Crystal	Symmetry	System	Theory	Result	lab value
GeSe	Cmcm	-	optB86b-vdW	density 5.52 g/cm³; energy above competing phases 32 meV/atom	GeSe (orthorhombic, Pnma): density = 5.52 g/cm³
L21 Pd2MnIn	-	-	r2SCAN	density 9.80 g/cm³; energy above competing phases -4 meV/atom; cohesive energy 4.02 eV/atom; states at Fermi level 0.41 per eV per atom	-
Ag1 Ga1 S1 Se1	Cc, monoclinic	-	DD-r2SCANH with spin-orbit coupling	computed band gap 2.1 eV	Ag1 Ga1 S1 Se1 (alloy, I-42d): band gap = 2.33 eV (nanostructure, UV-vis absorption edge extrapolation)
Co1 Hf1 Zn1	Imma, orthorhombic	-	r2SCAN	shear modulus 73 GPa; Young's modulus 185 GPa	-
strontium oxyapatite (Sr10O(PO4)6)	-	-	HSE06	magnetic moment 0.0 μB/atom	-
Ti2SiN	P63/mmc	(10-10) surface, slab: large	RPBE	adsorption energy of H by RPBE -0.107 eV	-
C6 Nb5 Zr1	C2/m, monoclinic	spin-restricted	r2SCAN	formation energy -0.7 eV/atom	-
α-sodium manganese dioxide	-	neutral missing manganese atom (VMn)	r2SCAN+U	change of the net moment by a vacancy 3 μB	-
As1 Cu1 Se1	Pnma, orthorhombic	(100) slab	r2SCAN	ionization potential 4.5 eV	-
Al1 Ga1 Te3	Cc, monoclinic	-	HSE06	computed band gap 1.4 eV	-
WO3 (tungsten(VI) oxide)	Pbcm, orthorhombic	tin at the tungsten position (SnW)	the study of a defect (r2SCAN, along one configuration coordinate)	width of the defect's emission band at half its height, at 300 K 0.69 eV; defect's Huang-Rhys factor 21.3	-
C1 Nb2 Si1	P6_3/mmc, hexagonal	neutral missing silicon atom (VSi), Si-rich	r2SCAN	formation energy 1.7 eV	-
Mg3In2Se6	R-3m	-	r2SCAN+rVV10	formation energy -1.1 eV/atom	-
F7 Hf1 Y1	P2_1, monoclinic	-	r2SCAN	formation energy -4.3 eV/atom	-
Mg1 O3 Pt1	R-3, rhombohedral	(0001) slab	r2SCAN	semilocal ionisation energy 6.15 eV; semilocal electron affinity 3.64 eV	-
m-zirconium dioxide	-	-	DD-r2SCANH with spin-orbit coupling	excess of the least direct gap over the band gap by DD-r2SCANH 0.05 eV	-
Hf1 Mg1 N2	I4_1/amd, tetragonal	-	r2SCAN	volume 11 Å³/atom	-
Be1 Cd3 S4	I-42m, tetragonal	-	HSE06	computed least direct gap 2.71 eV; computed band gap with spin-orbit coupling 2.68 eV	-
Ga1 Zn1 Zr6	Pm-3, cubic	(312) slab	r2SCAN	surface energy 1.9 J/m2	-
AgGaO2 (silver gallium oxide)	Pna2_1, orthorhombic	-	r2SCANh	formation energy -1.4 eV/atom	-
N2 Si1 Y3	P6_3/mmc, hexagonal	(10-10) slab	LDA	surface energy 1.2 J/m2	-
Ca3 O4 Sr1	Pm-3m, cubic	fluorine in an interstitial position (F(i))	the study of a defect (r2SCAN, against HSE06's band edges)	defect's formation energy in mid-gap, under the growth that favours it 1.86 eV; interstitial's formation energy in mid-gap, from its element -2.08 eV	-
Hf7 O16 Ru1	R-3m, rhombohedral	-	r2SCAN0	largest atomic moment 1.38 μB; magnetisation 0.09 T	-
Pm4 Te3 Tl1	Cmmm, orthorhombic	-	r2SCAN+rVV10	volume 31 Å³/atom	-
Ga2 Mg1 N4 Si1	Pmn2_1, orthorhombic	-	HSE06	computed band gap 4.3 eV	-
As4 Cd1 Ge2 Zn1	I-4, tetragonal	-	r2SCAN	density 5.41 g/cm³; energy above competing phases 10 meV/atom; cohesive energy 2.89 eV/atom	-
Zr3Zn3O	Fd-3m	(111) surface	PBEsol	surface energy 1.7 J/m2	-
N4 Na6 W1	P4_2/nmc, tetragonal	-	r2SCAN	density 3.97 g/cm³; energy above competing phases 19 meV/atom; cohesive energy 3.49 eV/atom	-
As16 Be8 Si1 Sn7	I-4, tetragonal	(114) slab	r2SCAN	surface energy 0.9 J/m2	-
Sc3CuSi2	Pnma	-	r2SCAN+rVV10	formation energy -0.7 eV/atom	-
D8m pentavanadium trisilicide	-	(411) slab	r2SCAN	work function 4.3 eV	-
GeTe (germanium monotelluride)	Cmcm, orthorhombic	-	r2SCAN+D4	exfoliation energy 17.0 meV/Å²	-